| Crystal | Symmetry | Case | lab value | Functional | Atomic volume [A^3/atom] |
|---|---|---|---|---|---|
| Rb2TlInO4 | P2/m | - | - | r²SCAN+D3(BJ)-ATM | 16 |
| WMoRu3Ir3 | Amm2 | - | - | HSE06 | 14 |
| Ca2La4In2SO | I4/mmm | - | - | SG4 | 27 |
| W3Ru | Immm | - | - | optB88-vdW | 16 |
| Ge2Sn7C | R3m | - | - | HSEsol | 28 |
| TiNbCuAl5 | P4/mmm | - | - | r2SCAN | 15 |
| Cu6In2N | Fm-3m | - | - | LDA | 12 |
| Sn2TaSe4Te2 | P3m1 | - | - | BEEF-vdW | 29 |
| GaSb2O4Br | P4/mmm | - | - | r²SCAN+D4 | 15 |
| HfSeH2 | R-3m | (0001) in-plane biaxial strain of -3% | - | rev-vdW-DF2 | 12 |
| InGa5Bi6 | P3m1 | (0001) in-plane biaxial strain of -2% | - | PET-OMAD-S (machine-learned potential) | 32 |
| Ti4ZnPt | Cmmm | - | - | r²SCAN+SOC | 16 |
| SrZrO3 | R-3 | - | SrZrO3 (Pnma): volume 13.79 Å³/atom (diffraction) | PET-OMat-S (machine-learned potential) | 15 |
| Nb5In | P4/mmm | (001) in-plane biaxial strain of +2.4% | - | TM | 19 |
| TiIrRhPt | Pmmm | - | - | PET-MAD-S 1.6 (machine-learned potential) | 14 |
| ordered Hg0.4Zn0.6S0.2Se0.8 | R3m | - | - | Stillinger-Weber (force field) | 24 |
| CsKCaH4 | I4mm | - | - | PET-OMAD-S+D3(BJ) (machine-learned potential) | 20 |
| MgNi2Al | P4/mmm | +2.25% uniaxial strain along [110] | - | r²SCAN+rVV10 | 13 |
| Sc3Ru2Au | P4/mmm | - | - | PET-OMAD-S (machine-learned potential) | 17 |
| Li3As | Pm-3n | - | Li3As (P63/mmc): volume 16.27 Å³/atom (diffraction) | vdW-DF3-opt1 | 14 |
| ZrSeS4 | P2/m | - | - | r²SCAN+D3(BJ) | 22 |
| LaCu2BiO2Se2 | P4mm | - | - | PBEsol | 17 |
| Fr2NaBiH2F4 | I4/mmm | - | - | PBEsol | 20 |
| BaNiIn | P63/mmc | - | - | r2SCAN | 29 |